{"compound": "wurtzite MgO", "space_group": "P63mc", "lab value": "MgO (Fm-3m): shear modulus 131 GPa; MgO (cubic, Fm-3m): Young's modulus 320 GPa", "method": "PET-MAD-S 1.6 (machine-learned potential)", "shear modulus (Hill average) [GPa]": 44.00, "Young's modulus (Hill average) [GPa]": 117.0, "elastic constant C11 [GPa]": 196.3, "elastic constant C12 [GPa]": 100.8, "elastic constant C13 [GPa]": 97.53, "elastic constant C33 [GPa]": 109.9}
{"compound": "ZnSiN2", "space_group": "P3m1", "system": "at 9 GPa", "method": "PBE+D2", "lowest optical phonon at the zone centre (negative if imaginary) [cm⁻¹]": 155.0}
{"compound": "Zr3MoN4 (zirconium molybdenum nitride)", "space_group": "Cmmm, No. 65", "method": "DFT (LDA)", "density of states within about 0.2 eV of the Fermi level [states/eV per atom]": 0.314}
{"compound": "WSSe", "space_group": "P-6m2", "system": "-3% biaxial strain in the (0001) plane", "method": "PBE+D3(BJ)", "hole mass (harmonic mean over directions) [m_e]": 0.662, "energy relative to the unstrained cell [meV/atom]": 29.63, "mean in-plane stress, positive in tension [GPa]": -8.970}
{"compound": "BeIBr", "space_group": "Ima2", "system": "-3.6% biaxial strain in the (001) plane, other dimensions held", "method": "HSE06@PBE", "computed smallest direct gap [eV]": 5.253}
{"compound": "KTlCl2", "space_group": "P-3m1", "method": "RPBE", "lowest optical phonon at the zone centre (negative if imaginary) [cm⁻¹]": 26.78}
{"compound": "CoNi3Ge2Si2", "space_group": "P4mm, No. 99", "method": "DFT-PBEsol", "volume [Å³/atom]": 11.9}
{"compound": "ordered WS0.75SeTe0.25", "space_group": "P3m1, No. 156", "method": "r2SCAN+D3(BJ)", "computed band gap [eV]": 0.60}
{"compound": "VReSe2S2", "system": "two-dimensional structure, +1% in-plane uniaxial strain perpendicular to the shortest lattice vector, other dimensions fixed", "method": "DFT-PBE", "remark": "doubtful", "electron affinity [eV]": 4.35}
{"compound": "intermetallic Ti3Fe5", "space_group": "Im-3m, No. 229", "method": "DFT-PBE", "net magnetic moment [μB/atom]": 0.53}
{"compound": "CuGaO2 (copper gallium oxide)", "space_group": "R3m, No. 160", "system": "-3% equibiaxial strain in (0001)", "method": "DFT-PBEsol", "density of states within about 0.2 eV of the Fermi level [states/eV per atom]": 0.385, "mean Fermi velocity [10⁵ m/s]": 1.367, "energy relative to the unstrained cell [meV/atom]": 12.75, "mean in-plane stress, positive in tension [GPa]": -4.707}
{"compound": "Mo4FeCoB4", "space_group": "P4/m", "method": "DFT-PBE", "density of states within about 0.2 eV of the Fermi level [states/eV per atom]": 0.567, "spin polarisation near the Fermi level [%]": -18.35, "largest spin moment on one atom [μB]": 1.818}